Computed values

r2SCAN+D4 predicts that a two-dimensional structure of CdCl$_{2}$ (space group R$\bar{3}$m, no. 166) (2 monolayers) has a computed band gap of 4.48 eV. As measured, bulk CdCl2 (R-3m) has a band gap of 6.4 eV (single crystal, near-normal-incidence reflectance).